1. PbCd4Se5 (R3m): GGA-PBEsol enthalpy of formation -0.49 eV atom⁻¹
2. Mg3Sc2O6 (R3m): GGA-PBEsol effective mass of electrons 0.79 m₀
3. TiSiO$_{4}$ (No. 88), uniaxial strain ∥ [110]: +4.5%, transverse dimensions constant: r²SCAN total energy per atom referenced to zero strain 23.57 meV per atom, σ$_{uniaxial}$ (tensile > 0) 18.78 GPa
4. Fe$_{4}$WV$_{5}$ (No. 123): GGA-PBEsol bulk modulus K 237 GPa
5. AuRbH$_{2}$S$_{2}$ (No. 6): HSE06@PBE calculated energy gap 2.15 eV
6. TaSc$_{6}$O$_{12}$ (No. 148): SG4 calculated energy gap 0.00 eV
7. Re2AlGaSi2 (I-4m2): GGA-PBEsol cell volume per atom 13.5 Å3/atom
8. TlInF6 (R-3): SCAN (remark: doubtful: it includes the strain energy of another functional's geometry) enthalpy of formation -2.33 eV atom⁻¹
9. PdGeSe$_{4}$ (No. 10), (100) biaxial strain, ε = +1%: LDA DOS near E$_{F}$ (about ±0.2 eV) 0.245 states/eV per atom
10. Hg$_{3}$MgSTe$_{3}$ (No. 25): HSE (remark: doubtful) calculated energy gap 0.56 eV
11. Sn$_{2}$CuPd$_{2}$Au (No. 156), uniaxial strain ∥ [1$\bar{1}$00]: +1%: PET-OMat-S (machine-learned potential) cell volume per atom 17.6 Å3/atom
12. C8H4Cl2N2 (C2/c): PBEsol0 calculated direct band gap 4.294 eV
13. Ni$_{4}$TiS$_{4}$ (No. 121): r²SCAN cell volume per atom 15.5 Å3/atom
14. InBi (Fm-3m): r2SCAN+rVV10 DOS near E$_{F}$ (about ±0.2 eV) 0.609 states/eV per atom, mean carrier speed at the Fermi energy 11.04 10⁵ m/s
15. Co5PtAl6 (Cmmm): LDA DOS near E$_{F}$ (about ±0.4 eV) 0.565 states/eV per atom, spin polarization ratio near the Fermi energy 9.50 %, largest local spin magnetic moment μ$_{spin}$ 0.207 Bohr magnetons
16. Mg2Sc2O5 (P63/mmc), -4.5% uniaxial strain along [1-100]: r²SCAN calculated energy gap 3.23 eV
17. Mg$_{2}$SrP$_{2}$O$_{8}$ (No. 147): r²SCAN elastic stiffness constant C$_{33}$ 115.7 GPa, elastic stiffness constant C$_{44}$ 27.05 GPa, VRH Poisson's ratio 0.342, v$_{L}$ (polycrystal) 6.453 km s⁻¹, speed of sound (shear waves, polycrystal) 3.160 km s⁻¹, Debye temperature (elastic) 435.7 K
18. C$_{10}$H$_{11}$NTe (No. 2): r2SCAN+D3(BJ) longest C–X distance (X = first-shell neighbor) 1.414 Å
19. Ge$_{2}$MnTe$_{4}$ (No. 166), (0001) in-plane biaxial strain of +1.5%, no out-of-plane cell relaxation: rev-vdW-DF2 DOS near E$_{F}$ (about ±0.2 eV) 0.518 states/eV per atom, spin polarization ratio near the Fermi energy 26.10 %, largest local spin magnetic moment μ$_{spin}$ 3.342 Bohr magnetons, mean in-plane stress σ$_{∥}$ (positive = tensile) 1.251 GPa
20. Co$_{4}$RhNb (No. 216), tetrahedral spin order: GGA-PBEsol (remark: doubtful) E − E(parallel-spin start) 73.12 meV per Co atom
21. Al$_{3}$Pd$_{2}$ (No. 194): rev-vdW-DF2 DOS near E$_{F}$ (about ±0.2 eV) 0.416 states/eV per atom
22. Sn$_{3}$VTi$_{4}$ (No. 139): r²SCAN theoretical density 6.827 g cm⁻³, average nearest-neighbor distance ⟨d$_{NN}$⟩ 2.894 Å, lattice parameter a 4.215 Å, cell length c 16.39 Å, first-shell ⟨d⟩ at the Sn site 3.095 Å
23. cubic TiLaO$_{3}$ (No. 221): r²SCAN (remark: without LO-TO splitting) maximum zone-center phonon frequency (no LO-TO splitting) 636 cm^-1 [expt.: TiLaO3 (Pnma): highest zone-centre phonon 655 cm⁻¹ (300 K, polarized micro-Raman)]
24. HfCr2N (Cmmm): PBEsol+SOC calculated energy gap 0.00 eV
25. Al$_{3}$CuRh$_{4}$ (No. 166), uniaxial strain ∥ [1$\bar{1}$00]: +0.5%: PET-MAD-S 1.6 (machine-learned potential) cell volume per atom 13.2 Å3/atom
26. Al$_{2}$Li$_{3}$La (No. 191): r²SCAN lattice parameter a 5.559 Å, cell length c 4.777 Å, theoretical density 2.776 g cm⁻³, average nearest-neighbor distance ⟨d$_{NN}$⟩ 2.884 Å, minimum first-shell coordination distance d$_{min}$ of Al 2.878 Å, longest Al–X distance (X = first-shell neighbor) 3.209 Å
27. LuY$_{7}$C$_{3}$N (No. 160), pressurized to 4.5 GPa: PET-OMat-S (machine-learned potential) cell volume per atom 20.7 Å3/atom
28. Pb$_{3}$SnIn$_{2}$Fe$_{6}$ (No. 44), pressurized to 9 GPa: r²SCAN (remark: not the ground state) lattice parameter a 5.243 Å, lattice constant b 8.918 Å, cell length c 9.088 Å, theoretical density 10.20 g cm⁻³, average nearest-neighbor distance ⟨d$_{NN}$⟩ 2.622 Å, minimum first-shell coordination distance d$_{min}$ of In 2.622 Å
29. W$_{7}$Nb (No. 123), pressurized to 16 GPa: HSE DOS near E$_{F}$ (about ±0.2 eV) 0.318 states/eV per atom
30. BaP (No. 187): RPA@r2SCAN enthalpy of formation -1.12 eV atom⁻¹
31. Mg2SiO4 (P-3m1), -0.8% biaxial strain in the (0001) plane: MS2 cell volume per atom 10.2 Å3/atom [expt.: unstrained Mg2SiO4 (Pnma): volume 10.33 Å³/atom (298 K, diffraction)]
32. BiLuC$_{3}$N$_{6}$ (No. 146): LAK effective mass of electrons 1.51 m₀